DFT results

formula & symmetry & case & method & remark & result & observed \\
\hline
Ca2LaRuO6 (calcium lanthanum ruthenium oxide) & P-1 & with the lattice vectors of Ba2LaRuO6 & r2SCAN meta-GGA & doubtful: the cells may differ in a second way, such as a distortion that only some of them made, so their differences needn't come from the stated change; without LO-TO splitting & highest-frequency Γ mode without LO–TO splitting 620 1/cm & - \\
RbKBr2 & Fm-3m & - & DFT (PBEsol) & - & enthalpy of formation -1.82 eV atom⁻¹ & - \\
Ti4VPd3 & P4/mmm & - & HSE06 hybrid DFT & - & density of states within about 0.2 eV of the Fermi energy 0.758 states/eV per atom & - \\
AlMoTaTi3 & I4/mmm, No. 139 & - & DFT (PBEsol) & - & cell volume per atom 16.1 A^3/atom & - \\
CdSiPAs & I2$_{1}$2$_{1}$2$_{1}$ & - & r2SCAN meta-GGA & - & cell volume per atom 22.5 A^3/atom & - \\
Nb$_{5}$Ru & P4/mmm & +1.6% strain applied along the [100] axis & DFT (PBEsol) & - & cell volume per atom 16.9 A^3/atom & - \\
Cr4Ir3Rh & I4/mmm & - & PET-OMat-S (machine-learned potential) & - & K$_{0}$ 242 GPa & - \\
PtZn$_{2}$Al & Pmmn & - & DFT-LDA & - & density of states within about 0.2 eV of the Fermi energy 0.277 states/eV per atom & - \\
rutile IrO$_{2}$ & - & (110)-plane biaxial strain: -2.4% & DFT (PBEsol) & - & cell volume per atom 10.2 A^3/atom & unstrained IrO2 (P42/mnm): volume 10.68 Å³/atom (diffraction) \\
SrPbTi$_{2}$O$_{6}$ & Pmm2 & - & MACE-MPA-0 (machine-learned potential) & - & cell volume per atom 12.9 A^3/atom & - \\
V$_{2}$Pd$_{5}$Rh & I4/mmm & - & DFT (PBEsol) & without LO-TO splitting & highest-frequency Γ mode without LO–TO splitting 261 1/cm & - \\
NbZrC & P3m1 & - & DFT (PBEsol) & - & enthalpy of formation -0.57 eV atom⁻¹ & - \\
YInN$_{2}$ & I4$_{1}$/amd & - & r2SCAN meta-GGA & - & lowest Γ-point phonon frequency excluding acoustic modes (imaginary reported as negative) 120.2 1/cm; mean κ$_{lat}$ (T = 300 K) 9.625 W/(m K); lattice thermal conductivity perpendicular to the c axis at room temperature 9.508 W/(m K); κ$_{L}$ along the c axis at room temperature 9.860 W/(m K); lattice thermal conductivity (κ$_{xx}$ + κ$_{yy}$ + κ$_{zz}$)/3 at room temperature with one isotope per element 9.629 W/(m K) & - \\
Li2ZnGeSe4 & I-42m & - & PBEsol+U & - & cell volume per atom 22.7 A^3/atom & Li2ZnGeSe4 (Pc): volume 23.15 Å³/atom (296 K, diffraction) \\
ordered Si$_{0.5}$Ge$_{0.5}$ & P6$_{3}$/mmc & - & MS2 & - & cell volume per atom 17.5 A^3/atom & - \\
LaRu2GeP & I4mm & +2% biaxial strain in the (001) plane & PBEsol+DMFT & - & maximum PM-phase persistent d-shell moment 0.039 μ_B; largest unscreened (instantaneous) d-shell local moment 1.461 μ_B; ratio of the quasiparticle effective mass to the band mass 1.071 & - \\
CsRbSn2O3 & R-3m & at 6 GPa & DD-r²SCANH & - & computed band-gap energy 1.79 eV & - \\
FeAlGe & P4/nmm & - & PET-OMat-S (machine-learned potential) & without LO-TO splitting & highest-frequency Γ mode without LO–TO splitting 345 1/cm & - \\
NiCuAg$_{3}$ & Cm & - & MACE-MPA-0 (machine-learned potential) & - & lowest Γ-point phonon frequency excluding acoustic modes (imaginary reported as negative) 90.27 1/cm & - \\
Sc$_{3}$Pd$_{2}$Ga$_{3}$Si & P$\bar{6}$2m & - & DFT (PBEsol) & - & cell volume per atom 17.0 A^3/atom & - \\
ZrRu2Sn & Fm-3m & +0.5% biaxial strain in the (001) plane & DFT (PBEsol) & - & cell volume per atom 16.5 A^3/atom & - \\
ordered In$_{0.75}$Ga$_{0.25}$P & P$\bar{4}$m2 & - & PET-OMAD-S (machine-learned potential) & - & enthalpy of formation -0.24 eV atom⁻¹ & - \\
Y4Au3Cd & P4/mmm & on the lattice of Y4Au3Zn & vdW-DF2 & - & density of states within about 0.2 eV of the Fermi energy 0.706 states/eV per atom & - \\
Ga4N3P & P-43m & on the lattice of Al4N3P & r2SCAN meta-GGA & - & computed minimum direct energy gap 0.179 eV & - \\